Calculated properties

Compound & Space group & Case & Method & Result & measured \\
\hline
SiBiTe$_{3}$ & P-31m & - & r²SCAN+D3(BJ) & formation enthalpy -0.22 eV per atom & - \\
Sr$_{3}$PbO$_{4}$ & Pm-3m & - & MVS & effective mass of electrons 0.61 m₀ & - \\
Y$_{4}$Ir$_{2}$Pd & R-3m & (10-11) slab, 8.2 Å thick film & r²SCAN+D3(BJ)-ATM & surface formation energy 1.57 J/m² & - \\
GaAl2N3 & P31m & neutral Al vacancy (site 2 of 2), 36-atom cell & HSE06 & calculated maximum bandgap in the neighbourhood of the Fermi energy 2.282 eV; calculated E$_{LUMO}$ − E$_{HOMO}$ 0.684 eV; net spin magnetization integrated over the cell 3 Bohr magnetons; largest on-site spin moment 0.489 Bohr magnetons & GaAl2N3 (alloy, P63mc): band gap = 4.87 eV (film, optical transmittance and reflectance) \\
MoNiSi & Pnma & (100) slab, 8.9 Å thick film & r²SCAN+rVV10 & calculated bandgap 0.00 eV & - \\
V$_{3}$Pd$_{2}$ & I4/mmm & titanium dopant on a vanadium site (13-fold site), 1 in every 15 substituted & r2SCAN & DOS within ~0.4 eV of E$_{F}$ 0.867 states/eV per atom & - \\
Ba3InO & Pm-3m & - & PBEsol & B$_{0}$ 36 GPa & - \\
Fe$_{15}$Ni & Pm-3m & neutral iron vacancy (site 4 of 4), 32-atom simulation cell, Ni-rich chemical potentials & r2SCAN & formation enthalpy 2.09 eV & - \\